Simulation summary

formula & space group & case & measured & method & remark & result \\
\hline
tetragonal Fe$_{4}$RhPd$_{3}$ & #123 & - & - & r2SCAN & - & magnetic moment per atom 1.9 μB per atom \\
monoclinic Sm$_{2}$NiZnO$_{6}$ & #12 & - & - & r2SCAN & - & magnetic moment per atom 1.0 μB per atom \\
monoclinic TaSn$_{2}$Se$_{6}$ & #12 & - & - & PBEsol & - & calculated E$_{gap}$ 0.0 eV \\
LaYZn2Ga2 & P-3m1 & on the lattice of SrYZn2Ga2 & - & optB88-vdW & - & density of electronic states g(E) within roughly 0.2 eV on either side of the Fermi level 0.529 states/eV per atom \\
tetragonal Ti$_{4}$Mn$_{3}$Fe & #123 & - & - & LAK & doubtful: it includes the strain energy of another functional's geometry & E$_{f}$ 0.2 eV per atom \\
monoclinic Pb$_{5}$ZnSe$_{6}$ & #12 & uniaxial strain ∥ [001]: +1% & - & PBEsol & - & E$_{strained}$ − E$_{unstrained}$ 0.410 meV per atom; σ$_{uniaxial}$ (tensile > 0) 0.531 GPa \\
orthorhombic TiW$_{2}$Al$_{6}$ & #21 & 3 GPa & - & SOGGA & - & calculated E$_{gap}$ 0.0 eV \\
cubic CaLaAuZn & #216 & - & - & SCAN+rVV10 & - & atomic volume 25 Å3/atom \\
NiAs-type TiTe & #194 & 3 GPa & - & r2SCAN & - & density of electronic states g(E) within roughly 0.2 eV on either side of the Fermi level 0.670 states/eV per atom; average Fermi velocity 2.156 10⁵ m/s \\
LaMn2Si2C & P4/mmm & no spin & - & PBEsol & - & cell parameter a 3.903 Å; c 5.355 Å; density 6.452 g/cc; nearest-neighbor distance averaged over all atoms 2.221 Å \\
L21 MnCo$_{2}$Al & - & - & - & mBEEF & doubtful: the average over energy may be far from the value at the Fermi level itself, and can even change the other way & density of electronic states g(E) within roughly 0.4 eV on either side of the Fermi level 0.764 states/eV per atom \\
tetragonal LuMoO$_{4}$ & #141 & - & - & PBEsol & without LO-TO splitting & highest-frequency Γ mode without LO–TO splitting 878 1/cm \\
orthorhombic HfTiPt$_{3}$Ni$_{3}$ & #69 & - & - & PBEsol & - & atomic volume 14 Å3/atom \\
trigonal Ni$_{2}$Au$_{3}$CuSn$_{6}$ & #162 & biaxially strained by +1% in the (0001) plane & - & r2SCAN & - & cell parameter a 7.266 Å; c 5.275 Å; density 10.22 g/cc; nearest-neighbor distance averaged over all atoms 2.645 Å; minimum distance from Au to its nearest neighbors 2.637 Å; longest center-to-vertex distance in the Au coordination polyhedron 2.889 Å \\
rhombohedral BaOsF$_{6}$ & #166 & 2.5 GPa & - & HSE06 & - & atomic volume 14 Å3/atom \\
monoclinic SnPt$_{3}$S$_{8}$ & #12 & biaxially strained by -2.4% in the (100) plane & - & r2SCAN+rVV10 & - & atomic volume 20 Å3/atom \\
Mn2Ga2Si & P-3m1 & no spin & - & LDA & - & calculated E$_{gap}$ 0.0 eV \\
trigonal SrV$_{2}$O$_{6}$ & #162 & - & SrV2O6 (Pnma): volume 12.49 Å³/atom (diffraction) & PBEsol & - & atomic volume 13 Å3/atom \\
orthorhombic Co$_{4}$Al$_{3}$Ni & #71 & cell parameters taken from Co$_{4}$Pt$_{3}$Ni & - & PBEsol+DMFT & - & maximum long-time d-shell magnetic moment in the paramagnetic phase 0.796 μ_B; max. instantaneous d moment 1.576 μ_B; mass enhancement m*/m 2.302 \\
tetragonal Pt$_{2}$Zr$_{2}$O & #123 & - & - & HSE06 & - & density of electronic states g(E) within roughly 0.2 eV on either side of the Fermi level 0.481 states/eV per atom \\
monoclinic WTiMo2O8 & #8 & - & - & PBEsol+DMFT & - & maximum long-time d-shell magnetic moment in the paramagnetic phase 0.635 μ_B; max. instantaneous d moment 1.676 μ_B; mass enhancement m*/m 1.720 \\
Sc2Ti2O7 & Fd-3m & - & - & r2SCAN & - & atomic volume 11 Å3/atom \\
HfZrAsP & P-6m2 & - & - & r2SCAN & - & compression modulus 139 GPa \\
orthorhombic SnH$_{3}$Br & #36 & - & - & GLLB-SC & - & hole effective mass (harmonic mean over directions) 1.529 m_e \\